DFT results

- orthorhombic germanium selenide, freestanding sheet, thickness of 3 layers: HSE06@PBE computed Eg 1.39 eV [experimental value: GeSe (Pnma): band gap = 1.26 eV (nanostructure, 4 layers, diffuse reflectance)]
- SnSiO4 (C222_1): MACE-MPA-0 (machine-learned potential) atomic volume 17.9 Å³ per atom
- Sn4Ge2HfSiO16 (Fmmm): mBJ electron band mass 0.32 mₑ
- wurtzite magnesium selenide (P6_3mc), (11-20) slab, 8.4 Å thin film: r2SCAN+D3(BJ) CBM depth below vacuum 3.04 eV